{"compound": "YAu2Mg2", "space_group": "I4/mmm", "method": "PBEsol", "formation enthalpy [eV/atom]": -0.6}
{"compound": "Ag₃AuNi₂", "space_group": "P4/mmm", "method": "MACE-MPA-0 (machine-learned potential)", "B0 [GPa]": 111}
{"compound": "AlSb", "space_group": "P4₂/mnm", "measured": "AlSb (zincblende, F-43m): smallest direct gap = 2.3 eV (0 K, at zone centre)", "method": "optB88-vdW", "computed direct gap Eg,dir [eV]": 1.048}
{"compound": "AlHfNbO₆", "space_group": "P3̄1c", "method": "HSE06", "computed Eg [eV]": 3.8}
{"compound": "omega-phase Ti", "system": "+2.4% axial strain along [11̄00] at fixed cross-section", "method": "rSCAN", "remark": "doubtful: the average over energy may be far from the value at the Fermi level itself, and can even change the other way", "density of electronic states g(E) within roughly 0.2 eV on either side of the Fermi level [states/eV per atom]": 0.843}
{"compound": "Mo6PtGa", "space_group": "Pm-3", "method": "OFR2", "volume [A^3/atom]": 15}
{"compound": "skippenite (Bi₂Se₂Te)", "space_group": "R3̄m", "system": "under +3.6% shear between [11̄00] and [112̄0]", "measured": "unstrained Bi2Se2Te (rhombohedral tetradymite-type, R-3m): highest zone-centre phonon = 159 cm⁻¹ (300 K, polarised micro-Raman)", "method": "rVV10", "remark": "without LO-TO splitting", "highest-frequency Γ mode without LO–TO splitting [1/cm]": 159}
{"compound": "SeO2", "space_group": "P42/mbc", "system": "+0.75% shear strain between [110] and [001]", "method": "rVV10", "computed Eg [eV]": 3.1}